{"compound": "AlVTa", "space_group": "Imma", "method": "LAK", "V/N [Å^3/atom]": 15.9}
{"compound": "CuMoHf2", "space_group": "Fm-3m", "method": "DFT (r2SCAN)", "V/N [Å^3/atom]": 17.3}
{"compound": "BeHg3S2Se2", "space_group": "Fmm2", "system": "+1% biaxial strain in the (001) plane", "method": "SevenNet-0+D3(BJ) (machine-learned potential)", "V/N [Å^3/atom]": 23.9}
{"compound": "Ag2AuPt", "space_group": "P-6m2", "method": "SevenNet-0 (machine-learned potential)", "V/N [Å^3/atom]": 17.2}
{"compound": "ZnFe2NiN", "space_group": "P4/mmm", "method": "optB88-vdW", "V/N [Å^3/atom]": 10.8}
{"compound": "Zn4MgO5", "space_group": "I4/m", "method": "hybrid DFT (HSE06)", "V/N [Å^3/atom]": 9.7}
{"compound": "half-Heusler IrTaGe", "system": "+1% (110) biaxial strain", "method": "SCAN+rVV10", "V/N [Å^3/atom]": 17.5}
{"compound": "AgIrCaBaN", "space_group": "Imma", "method": "DFT (PBEsol)", "V/N [Å^3/atom]": 21.6}
{"compound": "Cd3HgTe4", "space_group": "Pmm2", "method": "DFT (r2SCAN)", "V/N [Å^3/atom]": 35.3}
{"compound": "Ge5Si2C", "space_group": "Cmm2", "system": "16 GPa", "method": "GFN1-xTB (tight binding)", "V/N [Å^3/atom]": 17.6}
{"compound": "AlV5", "space_group": "Cmmm", "method": "r²SCAN+D3(BJ)-ATM", "V/N [Å^3/atom]": 13.4}
{"compound": "In4ScLa", "space_group": "P6/mmm", "method": "DFT-LDA", "V/N [Å^3/atom]": 23.9}
{"compound": "BaSr2Tl3S3Cl3", "space_group": "Cm", "system": "-1% biaxial strain in the (001) plane", "method": "DFT (r2SCAN)", "V/N [Å^3/atom]": 32.0}
{"compound": "La2YRh3C6", "space_group": "C2", "method": "SevenNet-l3i5 (machine-learned potential)", "V/N [Å^3/atom]": 14.7}
{"compound": "HfGeO4", "space_group": "I41/a", "system": "+2.4% uniaxial strain along [100]", "method": "PET-OMat-S (machine-learned potential)", "V/N [Å^3/atom]": 10.6, "experiment": "unstrained HfGeO4 (I41/a): volume 10.34 Å³/atom (diffraction)"}
{"compound": "RhNaSSe", "space_group": "R3m", "method": "DFT-LDA", "V/N [Å^3/atom]": 18.5}